Computed values

Experimentally, unstrained SiO2 (P42/mnm) has an optical gap of 8.75 eV (single crystal, 290 K, optical absorption threshold). β-tridymite SiO<sub>2</sub> in P6<sub>3</sub>/mmc ([1-100]–[0001] shear strain: +2.4%) was studied in GLLB-SC, where its calculated min. direct gap equals 10.17 eV.
Y2Cu4Bi5 in I4/mmm was studied in HSE06, where its ΔE<sub>f</sub> equals -0.33 eV per atom.
trigonal Ga<sub>2</sub>B<sub>2</sub>N<sub>3</sub>As in P3m1 was studied in r²SCAN+rVV10, where its ΔE<sub>f</sub> equals -0.27 eV per atom.
As measured, Cu2ZnSiTe4 (I-42m) has a band gap of 1.47 eV (stannite, 300 K, direct). stannite Cu<sub>2</sub>ZnSiTe<sub>4</sub> was studied in OFR2, where its calculated min. direct gap equals 0.406 eV.
Sb8S9 in R-3m (-0.8% uniaxial strain along [1-100]) was studied in r²SCAN+D3(BJ), where its average volume per atom equals 25.1 Å3/atom.
Within r²SCAN, orthorhombic Cs<sub>3</sub>NbO<sub>4</sub> in Imm2 ((001) in-plane biaxial strain of -1.5%) is found to have an average volume per atom of 25.6 Å3/atom.
Within PET-OMat-S (machine-learned potential), trigonal Mn<sub>2</sub>Ru<sub>3</sub>Zn in P-3m1 (remark: without LO-TO splitting) is found to have an ω<sub>max</sub>(Γ) of 249 cm^-1.
Within HSEsol, tetragonal CrCoPt<sub>6</sub> in P4mm ((001) in-plane biaxial strain of -1%) is found to have a calculated VBM–CBM gap of 0.00 eV.
Within PET-OMat-S+D3(BJ) (machine-learned potential), Mg2HgZnS4 in I-42m is found to have a bulk modulus of 62 GPa.
Within HISS, orthorhombic Sr<sub>3</sub>As<sub>2</sub> in Fdd2 (remark: doubtful) is found to have a harmonic mean of the directional hole effective masses of 1.955 m₀.
Within rev-vdW-DF2, CdI2-type ZrTe<sub>2</sub> ([11-20]–[1-100] shear strain: +1.2%) is found to have a DOS near E<sub>F</sub> (about ±0.2 eV) of 0.338 states/eV per atom, a Fermi-surface average of v<sub>F</sub> of 4.798 10⁵ m/s, an E<sub>strain</sub> of 0.360 meV atom⁻¹ and a τ<sub>shear</sub> of 0.340 GPa.
An ultrathin sheet of GeSSe (constrained to the SnSSe lattice) was studied in GGA-PBEsol (remark: doubtful), where its ionisation energy equals 6.67 eV.
Within SCAN, AuAg4CuSn4 in Pm (at 4 GPa) is found to have a DOS near E<sub>F</sub> (about ±0.2 eV) of 0.288 states/eV per atom.
rhombohedral Mo<sub>3</sub>S<sub>5</sub>Se in R3 was studied in rMS-RPBEl (remark: doubtful: it includes the strain energy of another functional's geometry), where its ΔE<sub>f</sub> equals -0.52 eV per atom.
rhombohedral ZnZrF<sub>6</sub> in R-3 was studied in CHGNet 0.3.0 (machine-learned potential) (remark: doubtful: the cell is unstable against strain in DFT), where its bulk modulus equals 9 GPa.
tetragonal K<sub>3</sub>SeO<sub>4</sub>F in I4/mcm was studied in GGA-PBEsol, where its average volume per atom equals 16.7 Å3/atom.
Rh2Al3 in I4/mmm was studied in LAK, where its ΔE<sub>f</sub> equals -0.91 eV per atom.
orthorhombic BNH<sub>5</sub>Br in Cmc2<sub>1</sub> (constrained to the BNH<sub>5</sub>Cl lattice) was studied in r²SCAN+D3(BJ), where its calculated min. direct gap equals 5.897 eV.
Within PBEsol+DMFT, tetragonal PtMn<sub>8</sub> in I4/mmm is found to have a largest screened d-shell local moment in the paramagnetic phase of 0.751 Bohr magnetons, a largest instantaneous d-shell magnetic moment of 2.208 Bohr magnetons and a quasiparticle mass renormalization of 1.821.
Within SevenNet-l3i5+D3(BJ) (machine-learned potential), C7H6IN3O4S2 in P1 is found to have an average volume per atom of 11.7 Å3/atom.
Within GGA-PBEsol, HgSnS in P21/m is found to have a cell parameter a of 6.249 angstrom, a length of lattice vector b of 3.974 angstrom, a unit-cell edge length c of 6.907 angstrom, a ρ of 7.439 g/cm³, an average distance from each atom to its closest neighbor of 2.748 angstrom and a β (conventional cell) of 113.9 degrees.
Within r²SCAN, hexagonal Zr<sub>2</sub>SiC in P6<sub>3</sub>/mmc is found to have a DOS near E<sub>F</sub> (about ±0.2 eV) of 0.360 states/eV per atom.
L12 Fe3Ga in Pm-3m (-1.5% uniaxial strain along [111]) was studied in PBEsol+DMFT, where its calculated VBM–CBM gap equals 0.00 eV.
tetragonal Cs<sub>2</sub>NaFeClF<sub>5</sub> in I4mm was studied in HSE06, where its maximum local spin moment equals 4.312 Bohr magnetons.
Within r²SCAN, monoclinic HfAl<sub>2</sub>F<sub>8</sub> in C2/m ((010) plane strained biaxially by +2%, remaining dimensions unchanged) is found to have a harmonic mean of the directional hole effective masses of 2.111 m₀, an E<sub>strain</sub> of 4.619 meV atom⁻¹ and an average in-plane stress (tensile positive) of 3.350 GPa.
La4SeS4 in C2/m was studied in PET-MAD-S 1.6 (machine-learned potential), where its ΔE<sub>f</sub> equals -2.42 eV per atom.
Within PET-MAD-S 1.6 (machine-learned potential), tetragonal WPd in P4/nmm (remark: without LO-TO splitting) is found to have an ω<sub>max</sub>(Γ) of 186 cm^-1.
beta-acetonitrile (C<sub>2</sub>H<sub>3</sub>N) in Cmc2<sub>1</sub> (at 3 GPa) was studied in rVV10, where its harmonic mean of the directional hole effective masses equals 1.364 m₀.
In experiments on BaLuCuFeO5 (P4mm), a = 3.857, c = 7.646 Å (powder XRD). tetragonal BaLuCuFeO<sub>5</sub> in P4mm was studied in r²SCAN (remark: not the ground state), where its cell parameter a equals 3.849 angstrom, its unit-cell edge length c equals 7.718 angstrom, its ρ equals 7.432 g/cm³, its average distance from each atom to its closest neighbor equals 2.062 angstrom, its minimum distance from Cu to its nearest neighbors equals 1.931 angstrom and its maximum first-shell bond length around copper equals 1.931 angstrom.
Within r²SCAN+D3(BJ), orthorhombic VOBr<sub>3</sub> in Aem2 is found to have a calculated VBM–CBM gap of 2.28 eV.
trigonal CsCdIrCl<sub>6</sub> in P312 was studied in r²SCAN, where its calculated VBM–CBM gap equals 2.60 eV.
Within GGA-PBEsol, tetragonal Co<sub>2</sub>Sn<sub>3</sub> in P-4c2 ((001) in-plane biaxial strain of +2%) is found to have an out-of-plane strain normal to (001) of -1.772 %.